DFT results

PBEsol0 gives SnCSi2O8 (C2) (under biaxial strain of -2.25% in the (001) plane, other dimensions fixed) a theoretical E_g of 5.43 eV.
r2SCAN meta-GGA gives HfZrTi2O8 (C222) a theoretical E_g of 2.65 eV.
DFT (PBE) predicts that WC-type MoN (P-6m2) (-1% biaxial strain parallel to (10-10)) has a theoretical E_g of 0.00 eV. Experiment gives unstrained MoN (phase not stated) a band gap of 0 eV (a metal, no gap).
r2SCAN meta-GGA gives an atomically thin sheet of ordered Sb2Se1.5Te1.5 a theoretical E_g of 0.84 eV.
LAK gives Zr4CoIr3Sb4 (P-43m) a theoretical E_g of 1.48 eV.
WC predicts that Cu2ZnO4 (I41/a) (+1% biaxial strain in the (110) plane) has a theoretical E_g of 0.00 eV.
r2SCAN+D3(BJ) gives CsNaF2 (P4/mmm) a theoretical E_g of 4.66 eV.
r2SCAN meta-GGA predicts that IrCoNi2Si4 (Pm) (under biaxial strain of +3% in the (001) plane, other dimensions fixed) has a theoretical E_g of 0.00 eV.
HSE06@PBE gives Li2TaNbO6 (R3) (4.5 GPa) a theoretical E_g of 5.57 eV.
PBE0@PBE predicts that Ba2ZrSnO6 (Fm-3m) has a theoretical E_g of 6.68 eV. In the lab, BaZr0.5Sn0.5O3 (alloy, Pm-3m) shows a band gap of 4.2 eV (UV-vis diffuse reflectance at room temperature).
DFT (PBEsol) predicts that CrNb2CN2 (Immm) (+3.6% biaxial strain in the (001) plane) has a theoretical E_g of 0.00 eV.
DFT (PBEsol) gives TlHClF (Ima2) a theoretical E_g of 2.64 eV.
r2SCAN meta-GGA predicts that a sheet of AlNbAs2I2 has a theoretical E_g of 0.68 eV.
PW91 gives an atomically thin sheet of GeBi2STe3 a theoretical E_g of 0.35 eV.
DFT (PBEsol) gives ZrTi5N6 (C2/m) (-1% biaxial strain parallel to (001)) a theoretical E_g of 0.00 eV.
PBE+D3(BJ) gives alpha-GaPO4 (P3_121) (+2.4% biaxial strain parallel to (0001)) a theoretical E_g of 4.34 eV. As measured, unstrained GaPO4 (P3121) has a band gap of 7.1 eV.
PBE0@PBE gives Pb3ZrO5 (I4/mcm) (at 6 GPa) a theoretical E_g of 2.97 eV.
DFT (PBE) gives TiV2WN4 (Pmm2) (-1.6% biaxial strain parallel to (001)) a theoretical E_g of 0.00 eV.
HSE06@PBE gives KYS2 (R-3m) a theoretical E_g of 3.41 eV. Experimentally, KYS2 (R-3m) has a band gap of 4.01 eV (doped, band edge in photoluminescence excitation).
DFT (PBE) predicts that Hg2Ga (P-62m) has a theoretical E_g of 0.00 eV.
PBE0 gives Sn2CSiO8 (Cmmm) (remark: doubtful: the step to a band edge, which was taken from another method's bands, may not hold here) a theoretical E_g of 2.45 eV.
DFT (PBEsol) gives an atomically thin sheet of ordered Zn0.75Cd0.25Br2 a theoretical E_g of 3.45 eV.
HSE06 hybrid DFT predicts that Sc3Ga3WO12 (R3) has a theoretical E_g of 4.63 eV.
LAK gives AgO (I4_1/a) a theoretical E_g of 0.28 eV. As measured, AgO (P21/c) has a band gap of 1.1 eV (upper end of a quoted experimental range).
HSE06 hybrid DFT predicts that cubic BaTiO3 (Pm-3m) (started as Pm-3m) has a theoretical E_g of 3.15 eV. Measurements on it find a band gap of 3.41 eV (thermal gap from high-temperature equilibrium conductivity (above 600 C), conductivity minimum vs PO2).
DFT (PBEsol) gives AuInO2 (R-3m) (-1% uniaxial strain along [11-20]) a theoretical E_g of 0.00 eV.
DFT (PBEsol) predicts that K2Hg3Te4 (P-43m) (at 1 GPa) (remark: doubtful: the gap is so narrow that the bands may be crossed or inverted) has a theoretical E_g of 0.12 eV.
PBE+D3 gives rutile-type ZnF2 (-1.5% [001] uniaxial strain) a theoretical E_g of 3.50 eV. When unstrained ZnF2 (P42/mnm) is measured, the band gap is 7.0 eV.
GW (G0W0@PBEsol) gives BeBrCl (Ima2) a theoretical E_g of 8.26 eV.
PBE0 predicts that Ba3Sr3Ge2S2 (P-4m2) has a theoretical E_g of 0.57 eV.
DFT (PBEsol) predicts that ordered Hf0.5Ti0.5Si2 (P2/c) has a theoretical E_g of 0.00 eV.
GW (G0W0@PBE) gives h-BN (P63/mmc) a theoretical E_g of 4.87 eV. When it is measured, the band gap is 6.5 eV (hexagonal, approximate value).